First-principles data

Crystal  Symmetry  Case  Functional  Remark  Result  experimental value
Sc2GeSiO7  Cm  -  DFT (r2SCAN)  -  calculated band gap 5.02 eV  -
monoclinic W$_{2}$Mo$_{2}$SeTe$_{7}$  Pm  -  optB88-vdW  -  density of states within about 0.4 eV of the Fermi level 0.326 states/eV per atom  -
4H-SiC  -  uniaxial strain ε = -0.8% along [0001]  DFT (PBEsol)  -  volume 10.3 Å³/atom  unstrained SiC (51-layer polytype, R3m): volume 10.34 Å³/atom (diffraction)
B1 MgO  -  -  B3LYP  -  calculated smallest direct gap 6.663 eV  band gap 7.77 eV (rocksalt, 300 K)
rhombohedral Al$_{4}$As$_{3}$Sb  R3m  external pressure of 8 GPa  DFT (PBE)  -  change in volume -9.905 %  -
anti-CdI2-type CTa$_{2}$  -  -  DFT (PBEsol)  -  volume 13.6 Å³/atom  volume 13.77 Å³/atom (293 K, diffraction)
cubic CoMgCr$_{4}$O$_{8}$  F-43m  -  LDA+U  not the ground state  largest spin moment on one atom 2.935 μB  -
rhombohedral Mg$_{2}$Zn$_{3}$S$_{4}$Se  R3m  -  PBE0  -  calculated band gap 3.55 eV  -